Calculated properties

| crystal | symmetry | method | remark | formation energy per atom [eV atom⁻¹] | experimental value |
|---|---|---|---|---|---|
| tetragonal WCo | P4/mmm, #123 | RPA@r²SCAN | - | 0.13 | - |
| cubic NiIn$_{4}$ | Pm-3m, #221 | DFT-HSE06 | doubtful: it includes the strain energy of another functional's geometry | -0.06 | - |
| cubic MgLiCuZn | F-43m, #216 | SCAN | doubtful: it includes the strain energy of another functional's geometry | -0.10 | - |
| orthorhombic GeMo$_{3}$C$_{3}$Sn | Amm2, #38 | vdW-DF-cx | doubtful: it includes the strain energy of another functional's geometry | 0.60 | - |
| trigonal CaLa | P-3m1, #164 | PET-OMAD-S (machine-learned potential) | - | 0.03 | - |
| orthorhombic Ca$_{2}$Rh$_{3}$Cu$_{2}$B$_{4}$ | Fmmm, #69 | SevenNet-0 (machine-learned potential) | - | -0.37 | - |
| VWN2 | P-62m | SCAN+rVV10 | doubtful: it includes the strain energy of another functional's geometry | -0.89 | - |
| orthorhombic Ti$_{3}$Pt$_{2}$PdGa$_{2}$Al | Amm2, #38 | SevenNet-l3i5 (machine-learned potential) | - | -0.84 | - |
| cubic LiBeP | F-43m, #216 | r²SCAN+D3(BJ) | - | -0.59 | - |
| orthorhombic HfAl$_{2}$Si | Cmcm, #63 | SCAN | - | -0.34 | - |
| Ba3SrN4Cl2 | P1 | DFT-PBEsol | - | -1.33 | - |
| monoclinic Ge$_{4}$Sn | C2/m, #12 | DFT-PBEsol | - | 0.03 | - |
| V2Mn3Al | P4/mmm | PET-OMat-S (machine-learned potential) | - | -0.31 | - |
| InGaSb2 | P4/nmm | OFR2 | doubtful: it includes the strain energy of another functional's geometry | 0.02 | - |
| PdAuNiSn | P3m1 | WC | - | 0.04 | - |
| LuIrSi3 | I4mm | OFR2 | - | -0.69 | - |
| monoclinic MgCd$_{5}$Te$_{6}$ | Pm, #6 | MACE-MPA-0 (machine-learned potential) | - | -0.56 | - |
| SrMg6In2 | P4/mmm | BLYP | - | -0.18 | - |
| monoclinic KH$_{2}$N | P2$_{1}$/m, #11 | RPA@r²SCAN | - | -0.36 | formation enthalpy = -129 kJ/mol, or -0.334 eV/atom (298 K) |
| hexagonal Zr$_{3}$N | P6$_{3}$22, #182 | DFT-r2SCAN | - | -1.05 | - |
| tetragonal Ti$_{3}$Pd$_{2}$ | I4/mmm, #139 | BEEF-vdW | - | -0.38 | - |
| Ta2ZnAl | I4/mmm | SCAN | - | -0.17 | - |
| hexagonal InPd | P6$_{3}$/mmc, #194 | MACE-MPA-0 (machine-learned potential) | - | -0.43 | InPd (Pm-3m): formation enthalpy = -122.8 kJ/mol (powder, 320 K, liquid-tin solution calorimetry) |
| NbAu | P4/nmm | MACE-MPA-0 (machine-learned potential) | - | -0.13 | - |
| monoclinic RbAuSeS$_{2}$ | C2/c, #15 | r²SCAN+D3(BJ)-ATM | doubtful: it includes the strain energy of another functional's geometry | -0.59 | - |
| orthorhombic K$_{2}$Mg$_{3}$SnP$_{4}$ | C222, #21 | PBEsol+D3(BJ) | doubtful: it includes the strain energy of another functional's geometry | -0.50 | - |
| orthorhombic Y$_{2}$BC$_{3}$ | Imm2, #44 | MACE-MPA-0 (machine-learned potential) | - | 0.06 | - |
| rhombohedral YGaCO | R-3m, #166 | DFT (LDA) | doubtful: it includes the strain energy of another functional's geometry | -1.54 | - |
| tetragonal Ca$_{2}$InGaN$_{2}$ | P4mm, #99 | r²SCAN+SOC | - | -0.77 | - |
| rhombohedral Sn$_{2}$CGe | R3m, #160 | LAK | doubtful: it includes the strain energy of another functional's geometry | 0.68 | - |
| monoclinic Pd$_{3}$TeS$_{3}$Se$_{2}$ | Cm, #8 | DFT-r2SCAN | - | -0.27 | - |
| Pb6S5Se | P-3m1 | WC | doubtful: it includes the strain energy of another functional's geometry | -0.54 | - |